Simulation summary

Within HSE06, Cd substituting for Zn in ZnGa2Se4 (P-42m) (25% Cd) is found to have a computed widest gap near the Fermi level of 2.085 eV and a computed gap between filled and empty levels of 2.085 eV. In experiments on undoped ZnGa2Se4 (phase not stated), the band gap is 2.2 eV (298 K, approximate value).
Within HSE06, a carbon atom occupying a nitrogen lattice site (C_N) (site 2 of 4) in orthorhombic Sc5GaN6 (Pmmm) (on 1 of 24 sublattice sites) (remark: doubtful) is found to have a computed widest gap near the Fermi level of 1.045 eV, a net spin moment of the cell of 0.000 μB and a largest spin moment on one atom of 0.000 μB.
Within RS-DDH, a neutral H interstitial in Mg5NiO6 (C2/m) (36-atom cell) is found to have a computed widest gap near the Fermi level of 4.304 eV, a computed gap between filled and empty levels of 4.304 eV, a net spin moment of the cell of 5 μB and a largest spin moment on one atom of 1.701 μB.
Within HSE06, BeCdHgTe3 (Cm) is found to have a computed widest gap near the Fermi level of 1.469 eV and a computed gap between filled and empty levels of 1.469 eV.
Within AM05+U, trigonal ordered Mg0.25Zn0.75S0.25Se0.75 (P3m1) is found to have a computed widest gap near the Fermi level of 1.917 eV and a computed gap between filled and empty levels of 1.917 eV.
Within LDA, Cl substituting for O (next to 2 Ti) in Ba3Ti2PbO9 (P-3m1) (1 in 18) is found to have a computed widest gap near the Fermi level of 1.212 eV and a computed gap between filled and empty levels of 0.000 eV.
A neutral sulfur-site vacancy (V_S) (site 2 of 4) in trigonal TiPt3S8 (P-3m1) (cell size N_atoms = 48) was studied in HSE06+D3(BJ), where its computed widest gap near the Fermi level equals 0.331 eV and its computed gap between filled and empty levels equals 0.331 eV.
A sulfur atom occupying an oxygen lattice site (S_O) in rhombohedral LaAlB2O6 (R-3) (2.38% S-doped) was studied in DSH, where its computed widest gap near the Fermi level equals 7.588 eV and its computed gap between filled and empty levels equals 7.588 eV.
A silicon atom occupying an arsenic lattice site (Si_As) (site 2 of 2) in monoclinic ordered AlAs0.8Sb0.2 (Cm) (on 1 of 12 sublattice sites) was studied in LDA, where its computed widest gap near the Fermi level equals 1.067 eV and its computed gap between filled and empty levels equals 0.000 eV.
Within HSE06, a neutral gallium-site vacancy (V_Ga) (site 1 of 2) in monoclinic ordered In0.5Ga0.25Al0.25P (Pm) (cell size N_atoms = 32) is found to have a computed widest gap near the Fermi level of 1.621 eV and a computed gap between filled and empty levels of 0.000 eV. When undoped In0.5Ga0.25Al0.25P (alloy, F-43m) is measured, the band gap is 2.25 eV (disordered alloy, at direct-indirect crossover composition).
A selenium atom occupying a bromine lattice site (Se_Br) in tetragonal Ba2HFBr2 (P-4m2) (on 1 of 8 sublattice sites) was studied in HSE06, where its computed widest gap near the Fermi level equals 3.103 eV, its computed gap between filled and empty levels equals 1.237 eV, its net spin moment of the cell equals 1 μB and its largest spin moment on one atom equals 0.480 μB.
GaAlN2 (P4/nmm) was studied in r²SCAN, where its computed widest gap near the Fermi level equals 2.687 eV and its computed gap between filled and empty levels equals 2.687 eV.
rhombohedral Ba2La2CoTe2O12 (R-3) was studied in HSE06, where its computed widest gap near the Fermi level equals 3.851 eV, its computed gap between filled and empty levels equals 3.851 eV and its largest spin moment on one atom equals 2.701 μB. Measurements on Ba2La2CoTe2O12 (R-3) find an ordered moment of 0.63 μB (for Co, 1.6 K, powder neutron diffraction).
monoclinic SrZrO3 (strontium zirconium oxide) (C2/m) was studied in AM05, where its computed widest gap near the Fermi level equals 3.959 eV and its computed gap between filled and empty levels equals 3.959 eV.
Within HSE06, a neutral O interstitial in InGa5P3As3 (Pmm2) (24-atom cell) is found to have a computed widest gap near the Fermi level of 1.752 eV and a computed gap between filled and empty levels of 1.752 eV.
Si substituting for Sn in Zn2SnGeAs4 (I-4) (1 in 5) was studied in DD-r2SCANH, where its computed widest gap near the Fermi level equals 0.987 eV and its computed gap between filled and empty levels equals 0.987 eV.
A neutral interstitial hydrogen atom (H_i) in orthorhombic Ca2NbN3 (Cmc21) (cell size N_atoms = 36) was studied in DD-r2SCANH, where its computed widest gap near the Fermi level equals 2.696 eV, its computed gap between filled and empty levels equals 1.327 eV, its net spin moment of the cell equals 1 μB and its largest spin moment on one atom equals 0.318 μB.
Within r2SCAN-L, a neutral sulfur antisite on the platinum site (S_Pt) in trigonal HfTiPtS6 (P3m1) (cell size N_atoms = 36) is found to have a computed widest gap near the Fermi level of 0.268 eV and a computed gap between filled and empty levels of 0.076 eV.
Within PBEsol+D3, a sulfur atom occupying a selenium lattice site (S_Se) in tetragonal MgIn2Se4 (magnesium indium selenide) (I-42m) (12.5% S-doped) is found to have a computed widest gap near the Fermi level of 1.028 eV and a computed gap between filled and empty levels of 1.028 eV.
MgZn7O8 (C2/m) was studied in HSE06, where its computed widest gap near the Fermi level equals 2.996 eV and its computed gap between filled and empty levels equals 2.996 eV.
tetragonal ordered In0.25Al0.75P (P-4m2) was studied in GGA-PBEsol, where its computed widest gap near the Fermi level equals 1.437 eV and its computed gap between filled and empty levels equals 1.437 eV.
An antimony atom occupying a selenium lattice site (Sb_Se) (site 5 of 6) in a sheet of ordered PtS0.5Se1.5 (16.7% Sb-doped) was studied in optB88-vdW, where its computed widest gap near the Fermi level equals 0.812 eV and its computed gap between filled and empty levels equals 0.000 eV.
Within PBE0, Cl substituting for Se (next to 1 Si and 1 Sn) in SnGe2SiSe8 (P2) (1 in 16) is found to have a computed widest gap near the Fermi level of 1.616 eV, a computed gap between filled and empty levels of 1.616 eV, a net spin moment of the cell of 1 μB and a largest spin moment on one atom of 0.220 μB.
Within r2SCAN+D3(BJ)-ATM, triclinic TaV2MoO6 (P1) (remark: doubtful) is found to have a computed widest gap near the Fermi level of 0.815 eV and a computed gap between filled and empty levels of 0.815 eV.
A neutral interstitial hydrogen atom (H_i) in tetragonal SrTeO4 (strontium tellurate) (I41/a) (cell size N_atoms = 24) was studied in GGA-PBEsol (remark: doubtful: it relaxed to a cell whose proportions differ from the given one's by over 8%), where its computed widest gap near the Fermi level equals 1.564 eV and its computed gap between filled and empty levels equals 0.000 eV.
A neutral yttrium-site vacancy (V_Y) in orthorhombic YSc4AlN6 (Pmm2) (cell size N_atoms = 48) was studied in DD-RSH-CAM (remark: doubtful: the moment doesn't fit the electron count, so bands are partly filled on this k-mesh), where its computed widest gap near the Fermi level equals 0.396 eV, its computed gap between filled and empty levels equals 0.000 eV, its net spin moment of the cell equals 1.75 μB and its largest spin moment on one atom equals 0.435 μB.
Within r²SCAN, a ruthenium atom occupying a platinum lattice site (Ru_Pt) in 1T-platinum(IV) sulfide (on 1 of 9 sublattice sites) (remark: doubtful: the moment doesn't fit the electron count, so bands are partly filled on this k-mesh) is found to have a computed widest gap near the Fermi level of 0.299 eV and a computed gap between filled and empty levels of 0.000 eV. Experiment gives undoped PtS2 (P-3m1) a band gap of 0.95 eV (layer-type structure).
A neutral Zr vacancy (site 1 of 2) in ZrSe2 (P63/mmc) (36-atom cell) was studied in GW (G0W0@r2SCAN), where its computed widest gap near the Fermi level equals 0.562 eV and its computed gap between filled and empty levels equals 0.562 eV. Measurements on undoped ZrSe2 (P-3m1) find a band gap of 1.18 eV.
Within HSE06, As substituting for Te (site 4 of 4) in NbMo2ReTe8 (Pmm2) (1 in 32) is found to have a computed widest gap near the Fermi level of 0.657 eV and a computed gap between filled and empty levels of 0.000 eV.
Within GGA-PBEsol, a selenium atom occupying an oxygen lattice site (Se_O) (3-fold site) in hexagonal BaSi4O9 (P-6c2) (on 1 of 18 sublattice sites) is found to have a computed widest gap near the Fermi level of 3.556 eV and a computed gap between filled and empty levels of 3.556 eV.
Within r2SCAN+D3(BJ), chalcopyrite ZnGeAs2 (I-42d) is found to have a computed widest gap near the Fermi level of 0.716 eV and a computed gap between filled and empty levels of 0.716 eV. As measured, it has a band gap of 1.15 eV (chalcopyrite, at Γ).
Within GGA-PBEsol, a neutral aluminum-site vacancy (V_Al) in tetragonal ordered AlP0.25As0.25Sb0.5 (I-4) (cell size N_atoms = 40) is found to have a computed widest gap near the Fermi level of 0.677 eV and a computed gap between filled and empty levels of 0.000 eV.